1. stannite CdCu₂SnTe₄, -1.6% axial strain in the [001] direction: DFT-PBEsol (remark: without LO-TO splitting) highest zone-center phonon 185 cm-1 [experiment: unstrained CdCu2SnTe4 (I-42m): highest zone-centre phonon = 196 cm⁻¹ (powder, Raman)]
2. AlRu₇ (space group No. 225): PET-OMat-S (machine-learned potential) (remark: without LO-TO splitting) highest zone-center phonon 307 cm-1
3. chalcopyrite CdSiAs2 (space group I-42d): hybrid DFT (HSE06) (remark: without LO-TO splitting) highest zone-center phonon 395 cm-1
4. TaPd (space group P4/nmm), -0.8% uniaxial strain along [100]: SevenNet-0 (machine-learned potential) (remark: without LO-TO splitting) highest zone-center phonon 188 cm-1
5. KTaO3 (space group Pm-3m), +2.4% shear strain between [110] and [001]: DFT-PBEsol (remark: without LO-TO splitting) highest zone-center phonon 539 cm-1 [experiment: unstrained KTaO3 (cubic perovskite, Pm-3m): highest zone-centre phonon = 838 cm⁻¹ (232 K, infrared reflectance)]
6. HgTi₄Zn₃ (space group No. 139): hybrid DFT (HSE06) (remark: without LO-TO splitting) highest zone-center phonon 264 cm-1
7. NbScSe₄ (space group No. 13): SevenNet-l3i5 (machine-learned potential) (remark: without LO-TO splitting) highest zone-center phonon 250 cm-1
8. Ca2Y2AgAuTe6 (space group Amm2), -1% biaxial strain in the (001) plane: DFT-PBEsol (remark: without LO-TO splitting) highest zone-center phonon 179 cm-1
9. GaNbO₄ (gallium orthoniobate) (space group No. 216): hybrid DFT (HSE06) (remark: without LO-TO splitting) highest zone-center phonon 1049 cm-1
10. MgCd3ZnTe5 (space group R3m): DFT (r2SCAN) (remark: without LO-TO splitting) highest zone-center phonon 269 cm-1
11. BaNb₂O₆ (barium metaniobate) (space group No. 123): MACE-MPA-0 (machine-learned potential) (remark: without LO-TO splitting) highest zone-center phonon 821 cm-1
12. GePTe₃ (space group No. 148), (0001) in-plane biaxial strain of +1.5%: rVV10 (remark: without LO-TO splitting) highest zone-center phonon 265 cm-1